crystal & symmetry & case & functional & result & experiment \\
\hline
calcium magnesium sulfide (CaMg$_2$S$_3$) & Immm, orthorhombic & - & PET-OMAD-S (machine-learned potential) & minimum optical phonon frequency ω$_{min}$ at the Γ point (imaginary modes negative) 141.8 cm^-1; average κ$_L$ at 300 K 6.454 W/(m K); average lattice thermal conductivity of the isotopically pure crystal at 300 K 6.578 W/(m K) & - \\
magnesium platinum phosphide (MgPt$_5$P) & P4/mmm, tetragonal & - & r2SCAN meta-GGA & volume 15.2 Å³/atom & - \\
La3Te2S & P-3m1 & at 4 GPa & HSE06 hybrid DFT & electronic density of states near the Fermi level (within about 0.2 eV) 0.495 states/eV per atom & - \\
Ni3In & P63/mmc & -2.4% uniaxial strain along [1-100] & WC & computed energy gap 0.00 eV & unstrained Ni3In (P63/mmc): band gap 0 eV (a metal, no gap) \\